Calculated properties

## BaPtC3 (space group R-3m)
r²SCAN results
electrical resistivity due to phonon scattering at 300 K in the direction of highest conductivity, calculated with r²SCAN: 4.34 μΩ·cm

## half-Heusler ZrRuSb
r²SCAN results
electrical resistivity due to phonon scattering at 300 K in the direction of highest conductivity, calculated with r²SCAN: 62.81 μΩ·cm
r2SCAN electrical resistivity anisotropy ratio (max/min): 1
ρph(77 K) from Ziman's formula with r2SCAN: 10.64 μΩ·cm
temperature coefficient of the phonon-limited resistivity at 300 K in r2SCAN: 0.36 % per K
Drude momentum relaxation time at T = 300 K calculated with r²SCAN: 4.6 fs
plasma energy ħω_p (r2SCAN): 4.10 eV

## Ca3Rh2H9 (space group No. 164)
r²SCAN results
electrical resistivity due to phonon scattering at 300 K in the direction of highest conductivity, calculated with r²SCAN: 51.86 μΩ·cm
r2SCAN electrical resistivity anisotropy ratio (max/min): 1.7
ρph(77 K) from Ziman's formula with r2SCAN: 6.08 μΩ·cm
temperature coefficient of the phonon-limited resistivity at 300 K in r2SCAN: 0.563 % per K
Drude momentum relaxation time at T = 300 K calculated with r²SCAN: 10.7 fs
plasma energy ħω_p (r2SCAN): 2.75 eV

## La2CF (space group No. 164)
r²SCAN results
electrical resistivity due to phonon scattering at 300 K in the direction of highest conductivity, calculated with r²SCAN: 126.98 μΩ·cm
r2SCAN electrical resistivity anisotropy ratio (max/min): 4.22
ρph(77 K) from Ziman's formula with r2SCAN: 24.20 μΩ·cm
temperature coefficient of the phonon-limited resistivity at 300 K in r2SCAN: 0.38 % per K
Drude momentum relaxation time at T = 300 K calculated with r²SCAN: 8.2 fs
plasma energy ħω_p (r2SCAN): 1.87 eV

## HoBeSi (space group P63/mmc)
r²SCAN results
electrical resistivity due to phonon scattering at 300 K in the direction of highest conductivity, calculated with r²SCAN: 15.14 μΩ·cm
r2SCAN electrical resistivity anisotropy ratio (max/min): 1.32
ρph(77 K) from Ziman's formula with r2SCAN: 1.63 μΩ·cm
phonon-limited TCR at 300 K: 0.418 % per K
Drude momentum relaxation time at T = 300 K calculated with r²SCAN: 13.7 fs
plasma energy ħω_p (r2SCAN): 4.65 eV

## NaPt3B (space group No. 191)
r²SCAN results
electrical resistivity due to phonon scattering at 300 K in the direction of highest conductivity, calculated with r²SCAN: 6.37 μΩ·cm
r2SCAN electrical resistivity anisotropy ratio (max/min): 1.45
ρph(77 K) from Ziman's formula with r2SCAN: 1.53 μΩ·cm
temperature coefficient of the phonon-limited resistivity at 300 K in r2SCAN: 0.365 % per K
Drude momentum relaxation time at T = 300 K calculated with r²SCAN: 20.6 fs
plasma energy ħω_p (r2SCAN): 5.44 eV

## Ba3Ge2C6H3 (space group R3m)
r²SCAN results
electrical resistivity due to phonon scattering at 300 K in the direction of highest conductivity, calculated with r²SCAN: 11.96 μΩ·cm
r2SCAN electrical resistivity anisotropy ratio (max/min): 79.59
ρph(77 K) from Ziman's formula with r2SCAN: 2.28 μΩ·cm
phonon-limited TCR at 300 K: 0.638 % per K
Drude momentum relaxation time at T = 300 K calculated with r²SCAN: 36.8 fs
plasma energy ħω_p (r2SCAN): 2.73 eV

## ScCoAl5 (space group No. 123)
r²SCAN results
electrical resistivity due to phonon scattering at 300 K in the direction of highest conductivity, calculated with r²SCAN: 8.70 μΩ·cm
r2SCAN electrical resistivity anisotropy ratio (max/min): 2.39
Ziman resistivity ρe-ph at T = 77 K: 0.89 μΩ·cm
temperature coefficient of the phonon-limited resistivity at 300 K in r2SCAN: 0.41 % per K
Drude momentum relaxation time at T = 300 K calculated with r²SCAN: 23.3 fs
plasma energy ħω_p (r2SCAN): 4.41 eV

## Ti3Tc2Ag7 (space group P4/mmm)
r²SCAN results
electrical resistivity due to phonon scattering at 300 K in the direction of highest conductivity, calculated with r²SCAN: 11.89 μΩ·cm
r2SCAN electrical resistivity anisotropy ratio (max/min): 1.74
ρph(77 K) from Ziman's formula with r2SCAN: 2.19 μΩ·cm
temperature coefficient of the phonon-limited resistivity at 300 K in r2SCAN: 0.365 % per K
Drude momentum relaxation time at T = 300 K calculated with r²SCAN: 19.7 fs
plasma energy ħω_p (r2SCAN): 4.24 eV

## ScRhAl5 (space group No. 123)
r²SCAN results
electrical resistivity due to phonon scattering at 300 K in the direction of highest conductivity, calculated with r²SCAN: 10.57 μΩ·cm
r2SCAN electrical resistivity anisotropy ratio (max/min): 1.65
ρph(77 K) from Ziman's formula with r2SCAN: 1.25 μΩ·cm
temperature coefficient of the phonon-limited resistivity at 300 K in r2SCAN: 0.39 % per K
Drude momentum relaxation time at T = 300 K calculated with r²SCAN: 16.5 fs
plasma energy ħω_p (r2SCAN): 4.93 eV

## NaRe2O6 (space group No. 225)
r²SCAN results
electrical resistivity due to phonon scattering at 300 K in the direction of highest conductivity, calculated with r²SCAN: 5.12 μΩ·cm
r2SCAN electrical resistivity anisotropy ratio (max/min): 1
Ziman resistivity ρe-ph at T = 77 K: 0.36 μΩ·cm
temperature coefficient of the phonon-limited resistivity at 300 K in r2SCAN: 0.524 % per K
Drude momentum relaxation time at T = 300 K calculated with r²SCAN: 25.7 fs
plasma energy ħω_p (r2SCAN): 6.10 eV

## CsAuSi (space group No. 71)
r²SCAN results
electrical resistivity due to phonon scattering at 300 K in the direction of highest conductivity, calculated with r²SCAN: 18.94 μΩ·cm

## NaMgHg2 (space group Fm-3m)
r²SCAN results
electrical resistivity due to phonon scattering at 300 K in the direction of highest conductivity, calculated with r²SCAN: 12.84 μΩ·cm
r2SCAN electrical resistivity anisotropy ratio (max/min): 1
ρph(77 K) from Ziman's formula with r2SCAN: 2.98 μΩ·cm
temperature coefficient of the phonon-limited resistivity at 300 K in r2SCAN: 0.34 % per K
Drude momentum relaxation time at T = 300 K calculated with r²SCAN: 5.9 fs
plasma energy ħω_p (r2SCAN): 8.05 eV

## Li3Pd4Pb (space group No. 139)
r²SCAN results
electrical resistivity due to phonon scattering at 300 K in the direction of highest conductivity, calculated with r²SCAN: 6.45 μΩ·cm

## cubic lanthanum dihydride
r²SCAN results
electrical resistivity due to phonon scattering at 300 K in the direction of highest conductivity, calculated with r²SCAN: 21.14 μΩ·cm
r2SCAN electrical resistivity anisotropy ratio (max/min): 1
ρph(77 K) from Ziman's formula with r2SCAN: 3.68 μΩ·cm
phonon-limited TCR at 300 K: 0.39 % per K
Drude momentum relaxation time at T = 300 K calculated with r²SCAN: 14.7 fs
plasma energy ħω_p (r2SCAN): 3.97 eV
lab value: LaH2 (Fm-3m): plasma energy = 3.88 eV (film, ellipsometry)

## ScSn (space group No. 141)
r²SCAN results
electrical resistivity due to phonon scattering at 300 K in the direction of highest conductivity, calculated with r²SCAN: 18.80 μΩ·cm
r2SCAN electrical resistivity anisotropy ratio (max/min): 1.44
ρph(77 K) from Ziman's formula with r2SCAN: 3.25 μΩ·cm
temperature coefficient of the phonon-limited resistivity at 300 K in r2SCAN: 0.364 % per K
Drude momentum relaxation time at T = 300 K calculated with r²SCAN: 24.3 fs
plasma energy ħω_p (r2SCAN): 3.10 eV

## L12 ZrRh3
r²SCAN results
electrical resistivity due to phonon scattering at 300 K in the direction of highest conductivity, calculated with r²SCAN: 11.96 μΩ·cm
r2SCAN electrical resistivity anisotropy ratio (max/min): 1
ρph(77 K) from Ziman's formula with r2SCAN: 1.71 μΩ·cm
temperature coefficient of the phonon-limited resistivity at 300 K in r2SCAN: 0.36 % per K
Drude momentum relaxation time at T = 300 K calculated with r²SCAN: 10.8 fs
plasma energy ħω_p (r2SCAN): 6.15 eV

## LiMg2Ag (space group No. 123)
r²SCAN results
electrical resistivity due to phonon scattering at 300 K in the direction of highest conductivity, calculated with r²SCAN: 5.72 μΩ·cm
r2SCAN electrical resistivity anisotropy ratio (max/min): 1.04
Ziman resistivity ρe-ph at T = 77 K: 0.89 μΩ·cm
temperature coefficient of the phonon-limited resistivity at 300 K in r2SCAN: 0.37 % per K
Drude momentum relaxation time at T = 300 K calculated with r²SCAN: 15.6 fs
plasma energy ħω_p (r2SCAN): 7.34 eV

## K2PtC6Sb2 (space group P-3m1)
r²SCAN results
electrical resistivity due to phonon scattering at 300 K in the direction of highest conductivity, calculated with r²SCAN: 16.20 μΩ·cm
r2SCAN electrical resistivity anisotropy ratio (max/min): 45.35
ρph(77 K) from Ziman's formula with r2SCAN: 3.98 μΩ·cm
temperature coefficient of the phonon-limited resistivity at 300 K in r2SCAN: 0.466 % per K
Drude momentum relaxation time at T = 300 K calculated with r²SCAN: 19.1 fs
plasma energy ħω_p (r2SCAN): 3.26 eV

## Ba2Al2I (space group No. 194)
r²SCAN results
electrical resistivity due to phonon scattering at 300 K in the direction of highest conductivity, calculated with r²SCAN: 73.60 μΩ·cm

## Heusler Cu2HfAl (space group Fm-3m)
r²SCAN results
electrical resistivity due to phonon scattering at 300 K in the direction of highest conductivity, calculated with r²SCAN: 12.84 μΩ·cm
r2SCAN electrical resistivity anisotropy ratio (max/min): 1
ρph(77 K) from Ziman's formula with r2SCAN: 2.42 μΩ·cm
temperature coefficient of the phonon-limited resistivity at 300 K in r2SCAN: 0.353 % per K
Drude momentum relaxation time at T = 300 K calculated with r²SCAN: 11.2 fs
plasma energy ħω_p (r2SCAN): 5.83 eV

## LiSc2TcAg2 (space group No. 123)
r²SCAN results
electrical resistivity due to phonon scattering at 300 K in the direction of highest conductivity, calculated with r²SCAN: 8.39 μΩ·cm
r2SCAN electrical resistivity anisotropy ratio (max/min): 3.09
ρph(77 K) from Ziman's formula with r2SCAN: 2.51 μΩ·cm
temperature coefficient of the phonon-limited resistivity at 300 K in r2SCAN: 0.36 % per K
Drude momentum relaxation time at T = 300 K calculated with r²SCAN: 13.6 fs
plasma energy ħω_p (r2SCAN): 4.86 eV

## ThNiAl (space group P-62m)
r²SCAN results
electrical resistivity due to phonon scattering at 300 K in the direction of highest conductivity, calculated with r²SCAN: 31.11 μΩ·cm
r2SCAN electrical resistivity anisotropy ratio (max/min): 2.37
ρph(77 K) from Ziman's formula with r2SCAN: 9.81 μΩ·cm
temperature coefficient of the phonon-limited resistivity at 300 K in r2SCAN: 0.35 % per K
Drude relaxation time at 300 K: 13.3 fs
plasma energy ħω_p (r2SCAN): 2.70 eV

## LaNi2B2C (lanthanum nickel borocarbide) (space group No. 139)
r²SCAN results
electrical resistivity due to phonon scattering at 300 K in the direction of highest conductivity, calculated with r²SCAN: 14.63 μΩ·cm
r2SCAN electrical resistivity anisotropy ratio (max/min): 1.68
ρph(77 K) from Ziman's formula with r2SCAN: 2.05 μΩ·cm
phonon-limited TCR at 300 K: 0.41 % per K
Drude momentum relaxation time at T = 300 K calculated with r²SCAN: 13.8 fs
plasma energy ħω_p (r2SCAN): 4.59 eV

## Sc2PS (space group No. 166)
r²SCAN results
electrical resistivity due to phonon scattering at 300 K in the direction of highest conductivity, calculated with r²SCAN: 14.19 μΩ·cm
r2SCAN electrical resistivity anisotropy ratio (max/min): 1.2
ρph(77 K) from Ziman's formula with r2SCAN: 1.35 μΩ·cm
phonon-limited TCR at 300 K: 0.398 % per K
Drude momentum relaxation time at T = 300 K calculated with r²SCAN: 12.7 fs
plasma energy ħω_p (r2SCAN): 5.07 eV

## LiPtH (space group No. 123)
r²SCAN results
electrical resistivity due to phonon scattering at 300 K in the direction of highest conductivity, calculated with r²SCAN: 1.78 μΩ·cm
r2SCAN electrical resistivity anisotropy ratio (max/min): 1.92
ρph(77 K) from Ziman's formula with r2SCAN: 0.36 μΩ·cm
temperature coefficient of the phonon-limited resistivity at 300 K in r2SCAN: 0.528 % per K
Drude momentum relaxation time at T = 300 K calculated with r²SCAN: 23.7 fs
plasma energy ħω_p (r2SCAN): 8.88 eV

## Zr4InC2S (space group No. 187)
r²SCAN results
electrical resistivity due to phonon scattering at 300 K in the direction of highest conductivity, calculated with r²SCAN: 15.32 μΩ·cm
r2SCAN electrical resistivity anisotropy ratio (max/min): 2.96
ρph(77 K) from Ziman's formula with r2SCAN: 2.37 μΩ·cm
temperature coefficient of the phonon-limited resistivity at 300 K in r2SCAN: 0.40 % per K
Drude momentum relaxation time at T = 300 K calculated with r²SCAN: 27.8 fs
plasma energy ħω_p (r2SCAN): 2.99 eV

## CsSrAu2Sb2 (space group P-3m1)
r²SCAN results
electrical resistivity due to phonon scattering at 300 K in the direction of highest conductivity, calculated with r²SCAN: 15.61 μΩ·cm
r2SCAN electrical resistivity anisotropy ratio (max/min): 763.87
ρph(77 K) from Ziman's formula with r2SCAN: 4.83 μΩ·cm
temperature coefficient of the phonon-limited resistivity at 300 K in r2SCAN: 0.35 % per K
Drude momentum relaxation time at T = 300 K calculated with r²SCAN: 17.9 fs
plasma energy ħω_p (r2SCAN): 3.42 eV

## RhPdBe2 (space group No. 65)
r²SCAN results
electrical resistivity due to phonon scattering at 300 K in the direction of highest conductivity, calculated with r²SCAN: 4.59 μΩ·cm

## Pd5HgSb (space group No. 123)
r²SCAN results
electrical resistivity due to phonon scattering at 300 K in the direction of highest conductivity, calculated with r²SCAN: 8.21 μΩ·cm

## Sc3CS2 (space group No. 164)
r²SCAN results
electrical resistivity due to phonon scattering at 300 K in the direction of highest conductivity, calculated with r²SCAN: 21.92 μΩ·cm
r2SCAN electrical resistivity anisotropy ratio (max/min): 1.13
ρph(77 K) from Ziman's formula with r2SCAN: 2.08 μΩ·cm
temperature coefficient of the phonon-limited resistivity at 300 K in r2SCAN: 0.409 % per K
Drude momentum relaxation time at T = 300 K calculated with r²SCAN: 11.9 fs
plasma energy ħω_p (r2SCAN): 4.24 eV

## Li2Pt2B (space group Pbam)
r²SCAN results
electrical resistivity due to phonon scattering at 300 K in the direction of highest conductivity, calculated with r²SCAN: 11.48 μΩ·cm
r2SCAN electrical resistivity anisotropy ratio (max/min): 1.21
ρph(77 K) from Ziman's formula with r2SCAN: 1.59 μΩ·cm
phonon-limited TCR at 300 K: 0.407 % per K
Drude momentum relaxation time at T = 300 K calculated with r²SCAN: 19.5 fs
plasma energy ħω_p (r2SCAN): 4.43 eV